Simulation summary

Formula & Symmetry & Case & observed & Functional & Volume [Å³/atom] \\
\hline
Sn3HfBa4O12 & Im-3m & - & - & SevenNet-0 (machine-learned potential) & 14.7 \\
Al2SeS & R3m & ordered, space group R3m, 33% unlike pairs & - & PET-OMAD-S+D3(BJ) (machine-learned potential) & 21.8 \\
GaScN2 & R-3m & uniaxial strain ε = -0.75% along [0001] & - & MACE-MPA-0 (machine-learned potential) & 10.5 \\
2H-NbLiS2 & - & - & volume = 15.49 Å³/atom (diffraction) & CHGNet 0.3.0 (machine-learned potential) & 15.9 \\
Cd4S3Se & P3m1 & pressure: 2 GPa & - & Stillinger-Weber (force field) & 24.7 \\
Ti2V2Si3Pd & Pm & +2% uniaxial strain along [001] & - & MACE-MPA-0 (machine-learned potential) & 14.7 \\
simple cubic elemental bismuth & - & - & Bi (R-3m): volume = 34.99 Å³/atom (4 K, diffraction) & vdW-DF-cx & 34.2 \\
SnGeTe2 & R-3m & - & - & MACE-MPA-0 (machine-learned potential) & 29.8 \\